DFT results

| crystal | space group | case | theory | remark | result | experimental value |
|---|---|---|---|---|---|---|
| monoclinic SbAsO4 | P21/m | - | r2SCAN+D3(BJ) | - | unit-cell parameter a 4.754 Å; lattice parameter b 6.962 Å; c 5.319 Å; theoretical density 4.932 g cm⁻³; average distance from each atom to its closest neighbor 1.745 Å; β (conventional cell) 94.39 deg | a = 4.794, b = 6.925, c = 5.307 Å (on the paper's own axes) |
| trigonal Y3Sc2InP6 | P3m1 | P_Y^0 (site 3 of 3), pure-element reservoirs, 48-atom supercell | r2SCAN+D3(BJ)-ATM | - | defect formation energy 5.31 eV | - |
| wolframite-type ScTaO4 (001) | P2/c | 5.1 Å thick film | DFT (LDA) | - | E_surf 1.56 J/m² | - |
| cubic ordered Al0.25Ga0.75Sb | P-43m | Al_i^0, pure-element reservoirs, 32-atom supercell | DFT-PBE | doubtful | defect formation energy 1.96 eV | - |
| trigonal BaSb2O6 (11-20) | P-31m | 8.1 Å thick film | DFT-PBE | - | average distance from each atom to its closest neighbor 2.038 Å; z_max − z_min of the slab's atomic positions 7.515 Å; separation of the closest pair of atoms 1.863 Å | - |
| orthorhombic TiNbO4 (100) | Cmmm | 6.7 Å thick film | DFT (r2SCAN) | - | work function 4.68 eV | - |
| InTaS2Se2 | Pm | sheet, 1 layer | HSE06@PBE | doubtful | IP 6.01 eV | - |
| orthorhombic VNbO4 (100) | Imm2 | 3.9 Å thick film | DFT-PBEsol | - | E_surf 0.46 J/m² | - |
| monoclinic Pt3PdGeSi3 | Pm | Sb_Si (next to 1 Pd, 5 Pt and 2 Si), site fraction 1/12 | DFT (r2SCAN) | doubtful: it includes the strain energy of another functional's geometry | substitution energy 1.17 eV | - |
| hexagonal Y3Ni2PdAl3 | P-6 | - | r2SCAN+rVV10 | - | DOS near E_F (about ±0.4 eV) 0.651 states/eV per atom; YNiAl–YPdAl mixing energy (P-62m endmembers as reference) -10.80 meV per atom | - |
| monoclinic LaScSi2O7 | C2 | v_Si^0, pure-element reservoirs, 33-atom supercell | DFT (r2SCAN) | - | defect formation energy 13.20 eV | - |
| HfGeSi4N8 | Pm | - | MACE-MPA-0 (machine-learned potential) | - | v_t (polycrystal) 3.738 km/s; θ_D^el 548.0 K | - |
| PtSe2 | - | two-dimensional structure | DFT (r2SCAN) | - | unit-cell parameter a 3.704 Å; thickness t measured between outermost atomic centres 2.637 Å | - |
| NbWS4 | Pm | - | PBE+D3(BJ) | - | volume 17.8 Å3/atom | - |
| monoclinic ordered Ge0.5Si2.5N4 | Pm | v_N^0 (site 1 of 8), pure-element reservoirs, 28-atom supercell | DFT-PBE | doubtful | defect formation energy 4.14 eV | - |
| tetragonal Hf4N3 | I4/mmm | P_N (site 1 of 2), 6.67% P doping | LAK | - | DOS near E_F (about ±0.4 eV) 0.400 states/eV per atom | - |
| rhombohedral InGaAsBi | R3m | Zn_In, site fraction 1/7 | DFT (r2SCAN) | - | unit-cell parameter a 4.355 Å; c 21.63 Å; average bond length at the dopant site (4 nearest neighbors) 2.567 Å; ΔV_atom/V_atom -1.906 % | - |
| orthorhombic Pb4Hf2ZrSnO12 | Amm2 | - | DFT-PBEsol | - | average distance between Sn and its 6 nearest neighbours 2.065 Å | - |
| hexagonal ordered W0.5Mo0.5Te2 | P-6m2 | Sb_Te (next to 3 Mo), site fraction 1/16 | rev-vdW-DF2 | - | substitution energy 1.06 eV | - |
| trigonal Cu3Sn2Bi | P-3m1 | - | DFT-PBE | - | DOS near E_F (about ±0.4 eV) 0.399 states/eV per atom | - |
| tetragonal Al2PN | P-4m2 | - | DFT-PBEsol | - | theoretical density 2.783 g cm⁻³; average distance from each atom to its closest neighbor 2.059 Å; average distance between N and its 4 nearest neighbours 1.982 Å; average distance between P and its 4 nearest neighbours 2.290 Å | - |
| W2Se3S | Cm | - | HSE06@PBE | - | calculated smallest valence-to-conduction band gap at the same k-point 1.876 eV | - |
| Ni | - | (110) thin film, thickness ≈ 7 Å | DFT-PBE | - | net magnetization 0.67 μ_B/atom | - |
| orthorhombic Mg2ZnO3 | Immm | H_O (site 1 of 2), site fraction 1/15 | PBEsol+D3(BJ) | doubtful: it includes the strain energy of another functional's geometry | substitution energy 6.57 eV | - |